Simulation summary

Calculations on tetragonal MoNi3Zn2 in P4/mmm, tetragonal with LAK yield a density of states within about 0.2 eV of the Fermi energy of 0.580 states/eV per atom.

Calculations on tetragonal Ti3TaIn2 in P4/mmm, tetragonal (at 10 GPa) with LDA (VWN) yield a density of states within about 0.2 eV of the Fermi energy of 0.682 states/eV per atom.

In the lab, Mg0.5Zn0.5O (alloy, P63mc) shows a band gap of 4.5 eV (film). With DFT-LDA, we obtain for tetragonal ordered Mg0.5Zn0.5O in P4/nmm, tetragonal (+3% strain applied along the [100] axis) a computed min. direct gap of 2.854 eV.

Calculations on rhombohedral BaAuH3 in R3m, rhombohedral with DFT-LDA yield an incompressibility of 36 GPa.

With PBEsol+DMFT, we obtain for NiMoO3 in R-3 (+2% biaxial strain in the (0001) plane) a computed band gap of 0.00 eV.

With HSE12s, we obtain for tetragonal TaRhNiCu in I-4m2, tetragonal a lowest zone-center optical phonon frequency (negative if imaginary) of 143.9 cm^-1.

With HSE12s, we obtain for ZrPtSSe3 in Pm a computed min. direct gap of 1.161 eV.

Calculations on Pd3InCu2 in P-3m1 with MS0 (remark: doubtful: it includes the strain energy of another functional's geometry) yield a formation energy of -0.07 eV atom⁻¹.

Calculations on LiC2S2 in C2/m with r²SCAN+D3(BJ) (remark: without LO-TO splitting) yield a highest phonon wavenumber at q = 0 (without LO–TO splitting) of 1479 cm^-1.

Calculations on rhombohedral ordered Cd0.2Zn0.8Se0.4Te0.6 in R3m, rhombohedral (uniaxial strain ∥ [1-100]: +2%, transverse dimensions constant) with DFT-LDA yield a computed band gap of 0.00 eV.

With MS1, we obtain for tetragonal Ba2IrH5 in I4mm, tetragonal an electron effective mass m* of 1.02 mₑ.

Calculations on rhombohedral Ba2LaTaSe6 in R-3, rhombohedral with hybrid DFT (HSE06) yield a lowest zone-center optical phonon frequency (negative if imaginary) of 17.49 cm^-1.